Simulation summary

ZrC [P63mc], -1% biaxial strain in the (0001) plane; DFT (PBEsol); conduction-band effective mass 0.34 m0
GaInP2 [Cm, monoclinic], +0.75% axial strain in the [100] direction; DFT (PBEsol); conduction-band effective mass 0.07 m0; vs measured: GaInP2 (alloy, F-43m): electron mass 0.092 m_e (film, optically detected cyclotron resonance)
NaAs [P2_12_12_1, orthorhombic], at 4 GPa; DFT (LDA); conduction-band effective mass 0.24 m0
MnCdS2 [Cm, monoclinic]; DFT (PBEsol); conduction-band effective mass 0.07 m0
In3Se2S [Cm], +2% biaxial strain in the (100) plane, other dimensions held; DFT (LDA) (remark: doubtful: the gap is so narrow that the bands may be inverted); conduction-band effective mass 0.06 m0
SnSiO4 [P6_3, hexagonal]; mBJ; conduction-band effective mass 0.78 m0
YLuO3 [P-3m1]; RPBE; conduction-band effective mass 0.84 m0
MgGeO3 [R32, rhombohedral], biaxially strained by -1.6% in the (11-20) plane; DFT (PBE); conduction-band effective mass 0.30 m0
Pb3HfTi2O9 [Cmmm]; DFT (PBEsol); conduction-band effective mass 0.71 m0
GeSi7C8 [Cm, monoclinic]; DFT (PBEsol) (remark: doubtful); conduction-band effective mass 0.35 m0
Hf3S5Se, 2D sheet, biaxial strain ε_∥ = +1.5%; DFT (PBEsol); conduction-band effective mass 0.42 m0
moganite (SiO2), +2% axial strain in the [001] direction; DFT (r2SCAN); conduction-band effective mass 0.50 m0; vs measured: SiO2 (amorphous): electron mass 0.5 m_e (film, tunnelling effective mass, thermally grown thin oxide, Fowler-Nordheim tunnelling)
Mg4TeSe3 [P-43m, cubic]; GLLB-SC; conduction-band effective mass 0.28 m0
Al4Se3S [P3m1, trigonal]; PBE+D3(BJ); conduction-band effective mass 0.68 m0
KCsGe2Br6 [Pm, monoclinic], same cell size and shape as CsRbGe2Br6; DFT (r2SCAN); conduction-band effective mass 0.62 m0
Zr3HfO8 [Amm2, orthorhombic], at 15 GPa; mBJ; conduction-band effective mass 1.04 m0